NaO4I (I41/a): calculated and measured properties

### Highest zone-center phonon (calculated without LO-TO splitting)
| source | value | notes |
|---|---|---|
| DFT (r2SCAN) | 848.7 cm⁻¹ | calculated |
| DFT-LDA | 824.9 cm⁻¹ | calculated |
| CHGNet 0.3.0 (machine-learned potential) | 766.5 cm⁻¹ | calculated |
| PW91 | 720.4 cm⁻¹ | calculated |
| expt. | 847.3 cm⁻¹ | powder, 293 K, Raman |

### Lattice constant a
| source | value | notes |
|---|---|---|
| DFT-LDA | 5.202 Å | calculated |
| expt. | 5.32 Å | scheelite type |
| expt. | 5.331 Å | tetragonal |
| expt. | 5.34 Å | scheelite, 303 K, X-ray powder diffraction |

### Volume
| source | value | notes |
|---|---|---|
| DFT-LDA | 12.81 Å³/atom | calculated |
| DFT (r2SCAN) | 13.94 Å³/atom | calculated |
| PW91 | 15.1 Å³/atom | calculated |
| CHGNet 0.3.0 (machine-learned potential) | 14.37 Å³/atom | calculated |
| expt. | 14.18 Å³/atom | diffraction |

### Density
| source | value | notes |
|---|---|---|
| DFT-LDA | 4.622 g/cm³ | calculated |
| expt. | 4.12 g/cm³ | tetragonal, single crystal |
| expt. | 4.174 g/cm³ | H0_4, tetragonal |
| expt. | 4.17 g/cm³ | - |

### Lattice constant c
| source | value | notes |
|---|---|---|
| DFT-LDA | 11.36 Å | calculated |
| expt. | 11.95 Å | H0_4 type |
| expt. | 11.93 Å | scheelite type |